Simulation summary

rhombohedral CdZnSe2 (space group R3m), +1% (0001) biaxial strain / LDA (remark: without LO-TO splitting) / highest-frequency Γ mode without LO–TO splitting 218 cm⁻¹
Te-I, +1.2% uniaxial strain parallel to [1-100] / PBE (remark: without LO-TO splitting) / highest-frequency Γ mode without LO–TO splitting 131 cm⁻¹ [measured: unstrained Te (P3221): highest zone-centre phonon 141 cm⁻¹ (Raman at room temperature)]
Cu2AgAl2 (space group R-3m) / EAM (force field) (remark: without LO-TO splitting) / highest-frequency Γ mode without LO–TO splitting 258 cm⁻¹
rock-salt InN, -2.25% (001) biaxial strain / GFN1-xTB (tight binding) (remark: without LO-TO splitting) / highest-frequency Γ mode without LO–TO splitting 300 cm⁻¹ [measured: InN (F-43m): highest zone-centre phonon 457 cm⁻¹ (film, Raman scattering)]
HgClI (space group P-4m2) / PBE+D3(BJ) (remark: without LO-TO splitting) / highest-frequency Γ mode without LO–TO splitting 210 cm⁻¹
tetragonal SnSiGe2 (space group P-4m2), -2% uniaxial strain parallel to [100] / GFN1-xTB (tight binding) (remark: without LO-TO splitting) / highest-frequency Γ mode without LO–TO splitting 344 cm⁻¹
AgCoPdSn (space group Pm) / PET-OMat-S (machine-learned potential) (remark: without LO-TO splitting) / highest-frequency Γ mode without LO–TO splitting 199 cm⁻¹
cubic Ba2SnRuO6 (space group Fm-3m) / SevenNet-l3i5 (machine-learned potential) (remark: without LO-TO splitting) / highest-frequency Γ mode without LO–TO splitting 699 cm⁻¹
B2 TiOs / PBE (remark: without LO-TO splitting) / highest-frequency Γ mode without LO–TO splitting 223 cm⁻¹
HfSSe, sheet / PBE (remark: without LO-TO splitting) / highest-frequency Γ mode without LO–TO splitting 302 cm⁻¹
cubic MgO (space group Pm-3n), (001)-plane biaxial strain: -3%, cell clamped out of plane / PBE (remark: without LO-TO splitting) / highest-frequency Γ mode without LO–TO splitting 745 cm⁻¹ [measured: unstrained MgO (rocksalt, Fm-3m): highest zone-centre phonon 396 cm⁻¹ (single crystal, 300 K, infrared spectroscopic ellipsometry)]
hexagonal BiTeCl (space group P63mc), -1% (0001) biaxial strain / revPBE+D3(BJ) (remark: without LO-TO splitting) / highest-frequency Γ mode without LO–TO splitting 209 cm⁻¹
CuAu-type InGaAs2 / MACE-MPA-0 (machine-learned potential) (remark: without LO-TO splitting) / highest-frequency Γ mode without LO–TO splitting 229 cm⁻¹
rhombohedral KBe2BO3F2 (space group R-3c) / PBEsol (remark: without LO-TO splitting) / highest-frequency Γ mode without LO–TO splitting 1298 cm⁻¹
anatase TiO2, +2% uniaxial strain parallel to [001] / PET-OMAD-S (machine-learned potential) (remark: without LO-TO splitting) / highest-frequency Γ mode without LO–TO splitting 622 cm⁻¹ [measured: unstrained TiO2 (anatase, I41/amd): highest zone-centre phonon 639 cm⁻¹ (powder, Raman)]
CrTiTaN3 (space group P-3m1) / PET-OMat-S (machine-learned potential) (remark: without LO-TO splitting) / highest-frequency Γ mode without LO–TO splitting 561 cm⁻¹
orthorhombic PtAuGe2 (space group Pnnm) / SevenNet-l3i5 (machine-learned potential) (remark: without LO-TO splitting) / highest-frequency Γ mode without LO–TO splitting 212 cm⁻¹
cubic CdAg2Sn (space group Fm-3m) / PBEsol (remark: without LO-TO splitting) / highest-frequency Γ mode without LO–TO splitting 107 cm⁻¹
monoclinic ZrGeO4 (space group P21/c) / rigid-ion Morse (force field) (remark: without LO-TO splitting) / highest-frequency Γ mode without LO–TO splitting 961 cm⁻¹ [measured: ZrGeO4 (I41/a): highest zone-centre phonon 802 cm⁻¹ (powder, Raman spectroscopy)]
cubic PtNiSi (space group F-43m) / r2SCAN (remark: without LO-TO splitting) / highest-frequency Γ mode without LO–TO splitting 370 cm⁻¹
cinnabar-type HgSe, with the lattice vectors of HgS / PET-OMat-S+D3(BJ) (machine-learned potential) (remark: without LO-TO splitting) / highest-frequency Γ mode without LO–TO splitting 211 cm⁻¹ [measured: unstrained HgSe (F-43m): highest zone-centre phonon 133 cm⁻¹ (90 K, Raman scattering)]
B2NP (space group Cmm2), at 4.5 GPa / PET-OMAD-S+D3(BJ) (machine-learned potential) (remark: without LO-TO splitting) / highest-frequency Γ mode without LO–TO splitting 1277 cm⁻¹
SbVO4 (space group I-4m2) / SevenNet-0 (machine-learned potential) (remark: not the ground state; without LO-TO splitting) / highest-frequency Γ mode without LO–TO splitting 652 cm⁻¹
trigonal InScN2 (space group P3m1), +2% axial strain along [1-100] at fixed cross-section / PBEsol (remark: without LO-TO splitting) / highest-frequency Γ mode without LO–TO splitting 546 cm⁻¹
trigonal MgCoO2 (space group P3m1) / PBE (remark: not the ground state; without LO-TO splitting) / highest-frequency Γ mode without LO–TO splitting 527 cm⁻¹
marcasite-type RuSb2 (space group Pnnm), +1% (001) biaxial strain / r2SCAN (remark: without LO-TO splitting) / highest-frequency Γ mode without LO–TO splitting 234 cm⁻¹
zinc-blende CdS (space group F-43m) / PBEsol (remark: without LO-TO splitting) / highest-frequency Γ mode without LO–TO splitting 234 cm⁻¹ [measured: CdS (F-43m): highest zone-centre phonon 246 cm⁻¹ (film, 4.1 nm, 100 K, in situ resonant Raman)]
CsCl-type RuSi / r2SCAN (remark: without LO-TO splitting) / highest-frequency Γ mode without LO–TO splitting 232 cm⁻¹
tetragonal LaC2 (space group I4/mmm) / PBE (remark: without LO-TO splitting) / highest-frequency Γ mode without LO–TO splitting 1649 cm⁻¹
orthorhombic In4AsSb3 (space group Amm2), with the lattice vectors of Ga4AsSb3 / PBEsol (remark: without LO-TO splitting) / highest-frequency Γ mode without LO–TO splitting 266 cm⁻¹
tetragonal Al4PAsSb2 (space group I-4) / LDA (remark: without LO-TO splitting) / highest-frequency Γ mode without LO–TO splitting 403 cm⁻¹
rhombohedral LiCoOSe (space group R3m) / PET-OMat-S (machine-learned potential) (remark: without LO-TO splitting) / highest-frequency Γ mode without LO–TO splitting 415 cm⁻¹